Simulation summary

NiO (Fm-3m)
functional: rVV10
remark: not the ground state
net magnetic moment μ: 0.9 μ_B/atom

tetragonal Al$_4$CoNi$_2$W (P4/mmm)
functional: MS-B86bl
net magnetic moment μ: 0.2 μ_B/atom

rhombohedral BiCrSe$_2$ (R-3m)
functional: HSE06
net magnetic moment μ: 0.0 μ_B/atom

rhombohedral Cu$_2$MoNiO$_6$ (R3)
functional: optB88-vdW
net magnetic moment μ: 0.1 μ_B/atom

monoclinic CoFeNi$_5$Pd$_4$ (Cm), biaxially strained by +3% in the (001) plane, cell otherwise fixed
functional: PBEsol
net magnetic moment μ: 0.9 μ_B/atom

cubic Co$_2$Ir (Fd-3m)
functional: LDA
net magnetic moment μ: 1.3 μ_B/atom

tetragonal AgLa$_2$Nd (I4/mmm)
functional: PBEsol
net magnetic moment μ: 1.0 μ_B/atom

orthorhombic GaNiPdPt (Pmmm)
functional: LDA
net magnetic moment μ: 0.0 μ_B/atom

HfZr2VN4 (Cm)
functional: r2SCAN
net magnetic moment μ: 0.0 μ_B/atom

monoclinic FeNbO$_6$Sr$_2$ (C2/m)
functional: PBEsol
remark: not the ground state
net magnetic moment μ: 0.5 μ_B/atom

orthorhombic CrI$_2$
functional: r2SCAN
net magnetic moment μ: 1.3 μ_B/atom

monoclinic Fe$_2$GeMnSi (P2/m)
functional: PBEsol
net magnetic moment μ: 0.9 μ_B/atom

monoclinic Co$_7$Hf$_2$ (C2/m)
functional: HSEsol
net magnetic moment μ: 1.2 μ_B/atom

Mn2IrCo2CuAl2 (Fmm2)
functional: vdW-DF2
net magnetic moment μ: 1.0 μ_B/atom

Ba3NiNb2O9 (P-3m1), -2.25% uniaxial strain along [11-20]
functional: LDA+U
net magnetic moment μ: 0.1 μ_B/atom
measured: unstrained Ba3NiNb2O9 (P-3m1): saturation moment per atom = 0.1467 μB (polycrystal, in a saturating field, 1.4 K, high-field DC magnetization)

trigonal CGa$_2$GeMn$_4$ (P-3m1)
functional: r2SCAN
net magnetic moment μ: 1.5 μ_B/atom

hexagonal Co$_7$Mo (P-6m2)
functional: MS-B86bl
remark: doubtful
net magnetic moment μ: 1.0 μ_B/atom

tetragonal FeMnNi$_4$Pd$_2$ (P4/mmm), under biaxial strain of +0.5% in the (001) plane
functional: PBEsol
net magnetic moment μ: 1.2 μ_B/atom

tetragonal CoCuRuTi$_3$ (I4/mmm)
functional: PBEsol
net magnetic moment μ: 0.1 μ_B/atom

trigonal Mn$_3$NbZn$_8$ (P3m1), pressurized to 5 GPa
functional: PBEsol
net magnetic moment μ: 0.6 μ_B/atom

Tm2O2Se (P-3m1)
functional: PBEsol+SOC
net magnetic moment μ: 0.7 μ_B/atom

monoclinic CrMo$_5$N$_6$ (C2/m), keeping the Hf$_5$CrN$_6$ lattice
functional: PBEsol
net magnetic moment μ: 0.3 μ_B/atom

tetragonal BiCoRh$_2$ (I4/mmm), ferromagnetic alignment
functional: PBEsol+SOC
net magnetic moment μ: 0.5 μ_B/atom

monoclinic O$_7$Sc$_2$V$_2$ (C2/m), FM spin arrangement
functional: LDA+U
net magnetic moment μ: 0.2 μ_B/atom

Ba2OsBiO6 (R-3)
functional: r2SCAN
net magnetic moment μ: 0.3 μ_B/atom

monoclinic Al$_4$CoNb$_2$ (Cm), magnetic moments reversed on every other (010) plane
functional: r2SCAN+rVV10
net magnetic moment μ: 0.0 μ_B/atom

CuGa4MnSe8 (R3m), +1.5% biaxial strain in the (0001) plane
functional: PBEsol
net magnetic moment μ: 0.3 μ_B/atom

triclinic C$_8$CoFeMg$_6$ (P-1)
functional: r2SCAN
net magnetic moment μ: 0.1 μ_B/atom

CoIrAgCu (Pmm2)
functional: r2SCAN
net magnetic moment μ: 0.7 μ_B/atom

orthorhombic MgNi$_2$O$_3$ (Immm)
functional: PBEsol
remark: not the ground state
net magnetic moment μ: 0.6 μ_B/atom

monoclinic HfSe$_8$V$_2$Zr (P2/m)
functional: r2SCAN+D3(BJ)
remark: doubtful: the cells may be in different spin or electronic states, so their differences needn't come from the stated change
net magnetic moment μ: 0.2 μ_B/atom

Ta4Cr3C7 (R3), spins 120° order
functional: AM05
net magnetic moment μ: 0.0 μ_B/atom